crystal  space group  system  method  volume [Å³ per atom]  measured
NbTaC2 (niobium tantalum carbide)  #123  -  PET-MAD-S 1.6 (machine-learned potential)  11.2  -
CaCu5-type LaCo5  -  -1% [1-100] uniaxial strain  PBEsol  13.9  unstrained LaCo5 (P6/mmm): volume = 14.96 Å³/atom (diffraction)
AgCrS2  C2/m  -2.4% biaxial strain in the (001) plane  MACE-MPA-0 (machine-learned potential)  19.5  unstrained AgCrS2 (R3m): volume = 18.11 Å³/atom (diffraction)
Ca2MnCuO6 (calcium manganese copper oxide)  #123  -  PBEsol  10.4  -
tetragonal Ruddlesden–Popper La4310  -  (001)-plane biaxial strain: +1.6%  PET-OMat-S (machine-learned potential)  12.6  unstrained La4Ni3O10 (Cmce): volume = 12.16 Å³/atom (diffraction)
GeSi2O6  #5  +2.4% [100] uniaxial strain  LDA  12.2  -
Sn2GeSi  #12  -  r2SCAN  27.9  -
ZrTi3Si2Ge2  Pm  at 4 GPa  CHGNet 0.3.0 (machine-learned potential)  15.7  -
RuNi3Ge2Si2  #6  -  PBE  13.4  -
SnSi4Ge5  #119  +1% [110] uniaxial strain  LDA  21.9  -
Ta2NbC3 (tantalum niobium carbide)  #190  -  PET-OMat-S (machine-learned potential)  12.3  -
AlGa3N2Sb2  #8  -  rev-vdW-DF2  18.7  -
RuCuCo intermetallic  #156  -  MACE-MPA-0 (machine-learned potential)  12.5  -
MoReS4 (molybdenum rhenium sulfide)  #160  -  rev-vdW-DF2  17.7  -
KYSn2O6  Amm2  started as Cm  SCAN  13.2  -
PtIr3Si4 (platinum iridium silicide)  #99  -  PBE  14.3  -